Computed values

Compound & Symmetry & Case & Functional & Remark & Result & experiment \\
\hline
cinnabar HgTe & - & biaxially strained by -1% in the (11-20) plane & HSE06 & without LO-TO splitting & highest Γ-point phonon frequency 181 cm-1 & HgTe (zinc blende, F-43m): highest zone-centre phonon 116 cm⁻¹ (film, 1.5 K, resonant Raman scattering) \\
La$_2$MgN$_2$ & Fmmm, no. 69 & - & LAK & - & density of states within about 0.4 eV of the Fermi energy 0.319 states/eV per atom & - \\